compound, symmetry, case, functional, result, experimental value
K2Ni2O3, I213, -, r2SCAN+U, formation enthalpy -1.1 eV atom⁻¹, -
Na2ZnSnS4, Pc, -, hybrid DFT (HSE06), calculated direct band gap 3.24 eV, "Na2ZnSnS4 (tetragonal, I-4): band gap = 3.1 eV"
MgGaSiN3, Cc, -, an optimally tuned hybrid (PBE-based), tuned short-range Fock exchange fraction α 27.0 %; quadratic spread of the Wannier function used to tune the functional 1.39 Å², -
ordered CdTe0.75Se0.25, Pmm2, -, "Meep, on r2SCAN+rVV10 with the gap of HSE06", wire-grid extinction ratio (ER) at λ = 365 nm 14.0 dB; WGP transmittance at 365 nm 76 %, -
LiAuSe, P4/nmm, -, r2SCAN+D4, net spin moment 0.0 Bohr magnetons per atom, -
stannic selenide, Fd-3m, temperature: 300, "Boltzmann equation in PET-MAD, on a structure that the potential relaxed and DFT didn't", MLIP-BTE ⟨κ_lat⟩ at 300 K 3.59 W/mK; phonon thermal conductivity in the direction of highest conductivity at 300 K from Boltzmann transport calculations with an ML potential 3.59 W/mK; smallest principal value of the MLIP-based BTE lattice thermal conductivity tensor at 300 K 3.59 W/mK; max-to-min anisotropy ratio of the phonon thermal conductivity at 300 K from BTE calculations with a machine-learned force field 1.00; Tr(κL)/3 of the isotope-pure crystal at 300 K from the phonon Boltzmann equation with an ML interatomic potential 3.69 W/mK; average phonon linewidth-to-frequency ratio at 300 K from the Boltzmann transport equation with a machine-learned interatomic potential 1.70 %, "SnSe2 (P-3m1): thermal conductivity = 0.9 W/(m K) (single crystal, along c, 300 K, laser flash)"
ThB2C, Pmma, -, r2SCAN+rVV10, formation enthalpy -0.6 eV atom⁻¹, -
NaNbSiO5, Pna21, -, "r2SCAN with the gap of HSE06, with independent particles", k_film(193 nm) 1.06; refractive index n of the film at 193 nm 2.02, -